compound & symmetry & case & method & remark & result & expt. \\
\hline
InAl3N4 & Cm & - & HSE & - & formation energy -1.03 eV atom⁻¹ & - \\
MgCuAs & F-43m & - & Meep, on r2SCAN & - & wire-grid polarisation extinction ratio for 193 nm light 19.0 dB; optical transmission through the wire-grid polarizer (WGP) at 193 nm 33 % & - \\
Ba4Ga2O7 & P21/c & - & HSE & - & computed minimum direct band gap 4.97 eV; computed band-gap energy (incl. SOC) 4.96 eV; mass per unit volume 5.76 g cm⁻³; formation energy with respect to competing phases -29 meV/atom & - \\
HfCo3B2 & P6/mmm & - & r²SCAN & - & mean atomic volume 10.0 Å^3/atom & volume = 10.27 Å³/atom (diffraction) \\
double perovskite Sr2NdTaO6 & - & - & r²SCAN & - & mass per unit volume 6.70 g cm⁻³; formation energy with respect to competing phases -7 meV/atom & - \\
vanadium aluminium carbide MAX phase & - & (10-11) face & r²SCAN & - & surface energy 2.53 J m⁻² & - \\
AgCd2GaSe4 & Cm & - & HSE06 with spin-orbit coupling where it matters, at 300 K & - & electron density-of-states effective mass (HSE06) 0.12 m_0 & - \\
Cu3Mo2O9 & Pnma & - & harmonic phonons (r2SCAN+U, with PBEsol+U's Born charges) & - & lowest optical phonon frequency at Γ from r2SCAN+U (negative if imaginary) 23 cm^-1; average vibrational frequency from r2SCAN with a Hubbard U correction 365 cm^-1; E_ZPE (r²SCAN+U) 67.9 meV/atom; maximum phonon frequency (r2SCAN+U) 1009 cm^-1; mean force constant of the copper sublattice at the r²SCAN+U level 201.1 N/m; Cu-projected mean phonon frequency from r2SCAN+U 200 cm^-1 & - \\
Ca2HgCdSe4 & I-42m & - & DD-r2SCANH with spin-orbit coupling & - & difference between the lowest direct and fundamental band gaps (E_dir − Eg) in DD-r2SCANH 0.07 eV & - \\
Tc5Si & C2/m & - & Meep, on r2SCAN & - & image contrast of the mask's dense lines 91.1 %; two-pitch best-focus delta of the mask 12.6 nm & - \\
RbKSn2O3 & R-3m & - & HSE06 with spin-orbit coupling where it matters, at 300 K & - & hole density-of-states effective mass (HSE06) 0.24 m_0 & - \\
Ag2CdGeTe3S & Cm & - & HSE & - & magnetization M 0.00 Bohr magnetons per atom & - \\
YSc2Zn9 & R-3m & - & phonons alone in r2SCAN, at 300 K & - & electron MFP at room temperature (r²SCAN, incl. SOC correction if any) 5.4 nm; ρph(300 K) from r2SCAN with any SOC correction 23.23 μΩ cm & - \\
Ti4CN3 & I4/mmm & gap: HSE06, wavelength: 248, period: 100, width: 30, height: 150 & r2SCAN, with independent particles & - & n_film(248 nm) 2.71; 248 nm k value of the film 1.83 & - \\
chalcopyrite CdGeP2 & I-42d & - & HSE & - & computed energy band gap 1.75 eV & band gap = 1.8 eV (chalcopyrite, 298 K) \\
Ti2V3C4 & C2/m & (101) face & r²SCAN & - & surface energy 2.13 J m⁻² & - \\
Sr2CuZn2P3 & P63/mmc & - & DD-r2SCANH with spin-orbit coupling & - & computed energy band gap 0.86 eV & - \\
ZrV2O4 & Cmmm & - & r2SCAN+U & - & mean atomic volume 11.8 Å^3/atom & - \\
AgPN2 & I-42d & - & r2SCAN with independent particles and HSE06's gap & - & Vd 34.4; polarization anisotropy of the absorption onset 0.15 eV; independent-particle electronic dielectric constant 5.05; maximum theoretical power conversion efficiency (PCE) of a solar absorber layer 500 nm thick 0.0 %; optical absorption coefficient α at 589 nm 0.00 per μm & - \\
cubic Pb2MgTeO6 & - & - & r²SCAN & - & mass per unit volume 8.64 g cm⁻³; formation energy with respect to competing phases 6 meV/atom; cohesive energy 4.28 eV atom⁻¹ & - \\
alpha-strontium metasilicate & - & - & r²SCAN & - & lattice thermal conductivity along the a axis at room temperature from the Boltzmann transport equation with r2SCAN 2.65 W/mK; b-axis lattice thermal conductivity at room temperature from the Boltzmann transport equation with r2SCAN 2.64 W/mK; c-axis phonon thermal conductivity κph at room temperature (Boltzmann transport equation, r²SCAN meta-GGA) 3.40 W/mK; phonon mean-free-path at a normalised accumulated thermal conductivity of 0.5 at room temperature (Peierls–Boltzmann equation, r²SCAN) 31.8 nm; isotopically pure average lattice thermal conductivity at room temperature (r2SCAN, BTE) 2.99 W/mK; 4-phonon to total scattering rate ratio for heat-carrying modes (phonon BTE, r2SCAN, 300 K) 8.0 % & - \\
B3 magnesium telluride & - & - & HSE & - & computed minimum direct band gap 3.33 eV; computed band-gap energy (incl. SOC) 3.04 eV & band gap = 3.5 eV (quoted in the Experimental column of Table 1), band gap = 3.67 eV (2 K) \\
Zr4InC3 & P63/mmc & - & r²SCAN & - & current spin polarization P (majority minus minority) 0.00 %; minimum plasma frequency over all directions 1.51 eV; maximum directional plasma frequency ωp,max 3.59 eV; bulk resistivity times mean free path, ρ0λ 27.8 10⁻¹⁶ Ω m²; resistivity–mean free path product along the most favorable axis 20.6 10⁻¹⁶ Ω m²; ρ × λ (worst-case axis) 92.6 10⁻¹⁶ Ω m² & - \\
CsErS2 & R-3m & - & HSEsol & 4f levels left out & computed energy band gap 2.87 eV & - \\